DFT results

r2SCAN predicts that Al₆ZnPd₅ (P2/m, No. 10) has a C44 of 91.9 GPa, a C55 of 21.0 GPa, a C66 of 93.0 GPa, a C15 of -1.8 GPa, a C25 of 0.9 GPa and a C35 of -1.0 GPa.
r2SCAN gives La3In4Ga2 (C2/m) an Im ε_inter at ħω = 0.5 eV of 19, an Im ε_inter at ħω = 0.75 eV of 18, an Im ε_inter at ħω = 1 eV of 24, an Im ε_inter at ħω = 1.25 eV of 25, an Im ε_inter at ħω = 1.5 eV of 19 and an Im ε_inter at ħω = 2 eV of 17.
r2SCAN shifted to the HSE06 gap with spin–orbit coupling predicts that Mo₂WTe₂Se₄ (P3m1, No. 156) has a refractive index for 589 nm light polarised normal to the c axis of 4.63 and a refractive index along the c axis at 589 nm of 3.47.
HSE06 gives PaRbF₆ (Cmme, No. 67) a calculated smallest direct band-gap energy Eg,dir of 6.38 eV, a calculated band-gap energy (incl. SOC) of 6.15 eV and a calculated lowest direct energy gap with spin–orbit effects of 6.15 eV.
When ZnTe (F-43m) is measured, the electronic permittivity is 7.4. When ZnTe (zincblende, F-43m) is measured, the refractive index is 2.72 (at 2870 nm). r2SCAN shifted to the HSE06 gap with spin–orbit coupling predicts that ZnTe (P6₃mc, No. 186) has a long-wavelength refractive index of 2.72, an ε∞ of 7.42, a RI at 589 nm of 3.04, a static electronic birefringence of 0.005, a birefringence (λ = 589 nm) of 0.004 and an E_onset (direct absorption, α = 1/μm) of 2.16 eV.
HSE06 gives PaK₂Cl₆ (C2/m, No. 12) a calculated band-gap energy of 3.41 eV.
Experimentally, EuAu5 (P6/mmm) has a band gap of 0 eV (metallic, no gap). r2SCAN predicts that EuAu5 (P6/mmm) has a calculated band-gap energy (incl. SOC) of 0.00 eV.
r2SCAN+rVV10 shifted to the HSE06 gap gives ZnCs₂I₄ (Pnma, No. 62) a refractive index n along [100] at λ = 589 nm of 1.93, a refractive index along the b axis at 589 nm of 1.93 and a refractive index along the c axis at 589 nm of 1.91.
r2SCAN predicts that Sc₂Se (P6₃/mmc, No. 194) has a position of the reflectivity dip of 460 nm and a reflectance at the dip minimum of 27 %.
r2SCAN gives PdSrSi (P2₁/c, No. 14) a magnitude of e²qQ/h at the Pd site of 176 MHz, a highest NQR transition frequency for Pd of 51.2 MHz, a Vzz(Si) of -3.29 ×10²¹ V/m² and an asymmetry parameter η of the Si EFG tensor of 0.93.
r2SCAN gives Al₅Ga (P3̄m1, No. 164) an electronic density of states at the Fermi level N(EF) of 0.38 per eV per atom.
r2SCAN+rVV10 gives CaN₂H₁₄B₂ (Pbcn, No. 60) an electron band mass of 0.77 mₑ.
r2SCAN gives CuPd₆Co (P4/mmm, No. 123) a perceptual lightness L* of 86, a color coordinate a* of 1, a b* of 3 and a chroma C* of 3.
r2SCAN+rVV10 predicts that antifluorite K₂Se (Fm3̄m, No. 225) has a pressure coefficient of the band gap dE_g/dP of 116 meV/GPa, a calculated band gap volume deformation potential of -2.16 eV, a calculated change in the smallest direct energy gap per unit volumetric strain of -3.03 eV and an inverse volume compressibility of 18.6 GPa.
r2SCAN predicts that WNi9In2 (P4/mmm) has an electronic density of states at the Fermi level N(EF) of 0.24 per eV per atom.
r2SCAN gives Fe2TiSn (P4/mmm) a Fe local moment of 2.76 μ_B and a Ti local moment of -0.82 μ_B.
r2SCAN+U gives AgVS₂O₈ (R3̄, No. 148) a valence-band effective DOS at 300 K of 4.7e+20 cm^-3, a splitting between the top valence band and the next same-spin band of 0.12 eV and an energy separation between the spin-up and spin-down valence-band maxima of 0.81 eV.
HSE06 gives C₆H₈MnN₂O₄S (Cmcm, No. 63) a calculated band-gap energy of 4.11 eV.
r2SCAN+rVV10 gives ScLiCs₂Cl₆ (R3̄m, No. 166) an electron density-of-states effective mass of 7.8 mₑ, a conduction-band effective DOS at 300 K of 5.5e+20 cm^-3, an energy separation between the two lowest conduction bands of 0.00 eV, an effective hole mass of 3.3 mₑ, a mh* (DOS) of 2.5 mₑ and a valence-band effective DOS at 300 K of 1e+20 cm^-3.
r2SCAN predicts that TcCsF₆ (R3̄m, No. 166) has a hole effective mass in the ab plane of 23 mₑ and a m*h,∥c of 27 mₑ.
r2SCAN+rVV10 predicts that Pu₃NpNa₃S₈ (R3̄m, No. 166) has a volume per atom of 24.8 Å3/atom.
r2SCAN+U gives SnCrLaO₆ (P3̄1c, No. 163) a VBM offset between the two spin channels of 0.61 eV and an energy of the other spin channel's band edge above the conduction band minimum of 1.06 eV.
r2SCAN predicts that Hf₂C (Fd3̄m, No. 227) has an average Hf Bader charge of 1.18 e and an average C Bader charge of -2.37 e.
r2SCAN predicts that Hg₂AsP₂Cl (C2/c, No. 15) has a ΔEf of -0.26 eV per atom.